Computed values

Compound	Symmetry	System	Functional	Remark	Result	lab value
tetragonal SnCuPF	P4/mmm, tetragonal	neutral missing phosphorus atom, 32-site supercell	PBE	-	density of states within about 0.4 eV of the Fermi level 0.176 states/eV per atom	-
monoclinic Al$_5$InSbAs$_4$P	Cm, monoclinic	-	PBEsol	-	bulk modulus 68 GPa	-
hexagonal SrIn$_2$As$_2$	P6$_3$/mmc, hexagonal	substitutional lead impurity at the arsenic site, 1 out of 12	PBEsol	doubtful	net spin moment of the cell 0.333 μB; largest spin moment on one atom 0.040 μB	-
tetragonal Ba$_4$H$_3$FCl$_4$	I$\bar{4}$2m, tetragonal	-	PBE+D3(BJ)	doubtful: it includes the strain energy of another functional's geometry	energy of mixing from BaFCl and BaHCl in the P4/nmm structure 0.111 meV/atom	-
NbWS3Se	P1	P substituting for Se (next to 2 Nb and 1 W), 1 in 4	r²SCAN+D3(BJ)	-	substitution energy 1.59 eV	-
LiFeP	P4/nmm	Co substituting for Fe, 1 in 8	vdW-DF-cx	doubtful: it includes the strain energy of another functional's geometry	substitution energy -0.30 eV	-
cubic Ti$_2$C(001) surface	-	thickness t = 4.3 Å	PBEsol	-	electron affinity 3.84 eV	-
tetragonal Ti$_2$NbN$_3$	I4/mmm, tetragonal	-	r2SCAN	-	density of states within about 0.2 eV of the Fermi level 0.426 states/eV per atom	-
rhombohedral CuInSe$_2$	R3m, rhombohedral	substitutional cadmium impurity at the indium site, 1 out of 7	PBE	-	density of states within about 0.4 eV of the Fermi level 0.143 states/eV per atom	-
orthorhombic ordered NbAs$_{0.5}$P$_{0.5}$	Imm2, orthorhombic	-	PBE	doubtful: the average over energy may be far from the value at the Fermi level itself, and can even change the other way	density of states within about 0.4 eV of the Fermi level 0.293 states/eV per atom	-
2H-CuInO$_2$(11$\bar{2}$0) surface	-	thickness t = 6.6 Å	PBEsol	-	mean distance to the nearest neighbour 1.889 Å; distance between the film's outermost nuclei 5.006 Å; shortest distance between two atoms 1.811 Å	-
hexagonal Au$_2$AgSn(11$\bar{2}$0) surface	P$\bar{6}$m2, hexagonal	thickness t = 4.2 Å	PBEsol	-	density of states within about 0.2 eV of the Fermi level 0.439 states/eV per atom	-
β-Si$_3$N$_4$(0001) surface	-	thickness t = 7.3 Å	PBE+D3	-	electron affinity 3.90 eV	Si3N4 (amorphous): electron affinity 2.1 eV
cubic Ni$_2$AuSn	Fm$\bar{3}$m, cubic	-	PBEsol	-	formation energy -0.16 eV per atom	-
δ-WN	P$\bar{6}$m2, hexagonal	substitutional sulfur impurity at the nitrogen site, 1 out of 18	PBEsol	-	substitution energy 2.03 eV	-
rhombohedral ordered Mg$_{0.2}$Zn$_{0.8}$O	R3m, rhombohedral	substitutional gallium impurity at the zinc site (site 3 of 4), 1 out of 12	optB88-vdW	-	calculated widest gap near the Fermi level 0.839 eV; calculated gap between filled and empty levels 0.000 eV	Mg0.2Zn0.8O (wurtzite, P63mc): band gap 3.58 eV (film, 300 K, UV-Vis transmittance and reflectance)